{"formula": "4H-SnS2", "sg": "P63mc", "case": "sheet, 2 layers", "experimental value": "bulk SnS2 (CdI2 type, P-3m1): smallest direct gap = 2.88 eV (single crystal, forbidden direct transitions, optical absorption)", "xc": "HSEsol", "computed minimum vertical band gap [eV]": 2.440}
{"formula": "Hg3S2Te", "sg": "P3m1", "case": "(11-20) surface, 6.6 Å film", "xc": "HSE06", "computed minimum vertical band gap [eV]": 1.549}
{"formula": "ZnMgBr₄", "sg": "P2/m, #10", "case": "freestanding sheet, 2 ML", "xc": "GLLB-SC", "computed minimum vertical band gap [eV]": 5.549}
{"formula": "SiO₂", "sg": "P2₁, #4", "experimental value": "SiO2 (P42/mnm): optical gap = 8.75 eV (single crystal, 290 K, optical absorption threshold)", "xc": "PBEsol", "computed minimum vertical band gap [eV]": 5.596}
{"formula": "BiSbTe3", "sg": "C2/m", "case": "sheet, 1 layer", "xc": "PBE+D3(BJ)", "computed minimum vertical band gap [eV]": 1.036}
{"formula": "(10-10) GaScN₂ surface", "sg": "R-3m, #166", "case": "5.4 Å thick film", "xc": "optB88-vdW", "computed minimum vertical band gap [eV]": 0.927}
{"formula": "CdSrGeTe₄", "case": "film with its surfaces parallel to the (100) planes, slab thickness of about 13 Å, indexed in the ordered cell, Te atoms nearest the surface replaced with S", "xc": "HSE06@PBE", "computed minimum vertical band gap [eV]": 1.338}
{"formula": "MoWSe₄", "sg": "Pmmn, #59", "experimental value": "MoWSe4 (alloy, P63/mmc): smallest direct gap = 1.6 eV (80 K, reflectance)", "xc": "rev-vdW-DF2", "computed minimum vertical band gap [eV]": 1.112}
{"formula": "(110) AlSb surface", "sg": "F-43m, #216", "case": "13.1 Å thick film", "experimental value": "bulk AlSb (F-43m): smallest direct gap = 2.2 eV", "xc": "SCAN", "computed minimum vertical band gap [eV]": 1.405}
{"formula": "1T-PtSe2", "sg": "P-3m1", "case": "sheet, 1 layer", "xc": "PBE", "computed minimum vertical band gap [eV]": 1.551}
{"formula": "Zn₃S₂Se", "sg": "Imm2, #44", "xc": "HSE06@PBE", "computed minimum vertical band gap [eV]": 2.930}
{"formula": "BiLi₃", "sg": "P6₃/mmc, #194", "xc": "HSE06", "computed minimum vertical band gap [eV]": 1.450}